Calculated properties

We ran GFN1-xTB (tight binding) on Be2SeTe (I-42d) (+2.25% biaxial strain in the (100) plane) and found that its volume is 20 Å³/atom.
When KAuC2 (No. 131) is calculated with PET-OMat-S (machine-learned potential), the volume is 26 Å³/atom.
We ran MACE-MPA-0 (machine-learned potential) on yttrium monocarbide (No. 63) and found that its volume is 16 Å³/atom.
When TiSnO4 (I41md) is calculated with r2SCAN+D3(BJ), the volume is 11 Å³/atom.
We ran optB86b-vdW on ZrSn2 (No. 70) and found that its volume is 23 Å³/atom.
We ran DFT-PBEsol on SrZnBiH (No. 156) and found that its volume is 22 Å³/atom.
We ran DFT-r2SCAN on TiAgInSn (No. 47) and found that its volume is 20 Å³/atom.
When copper(I) tetrathiophosphate (No. 215) is calculated with r2SCAN-L, the volume is 17 Å³/atom. In experiments on Cu3PS4 (Pmn21), the volume is 17.52 Å³/atom (diffraction).
We ran WC on Ta5Mo (No. 12) and found that its volume is 17 Å³/atom.
We ran DFT-PBEsol on Ta5Cr (No. 12) (uniaxial strain ε = -1% along [001]) and found that its volume is 17 Å³/atom.
We ran PET-OMAD-S (machine-learned potential) on ZrPd2In (No. 194) and found that its volume is 18 Å³/atom.
We ran SevenNet-0 (machine-learned potential) on MoPd3 (No. 59) and found that its volume is 15 Å³/atom.
When Zr2Ag3 (P4/nmm) is calculated with DFT-r2SCAN, the volume is 19 Å³/atom.
When LiAlGe (No. 216) is calculated with AM05, the volume is 18 Å³/atom. When it is measured, the volume is 17.81 Å³/atom (293 K, diffraction).
When elemental chlorine (No. 14) (at a pressure of 3 GPa) is calculated with r2SCAN+D3(BJ), the volume is 23 Å³/atom. When Cl (Cmce) at ambient pressure is measured, the volume is 27.53 Å³/atom (22 K, diffraction).
When Ba2CdTe2F2 (No. 115) is calculated with SevenNet-0 (machine-learned potential), the volume is 29 Å³/atom.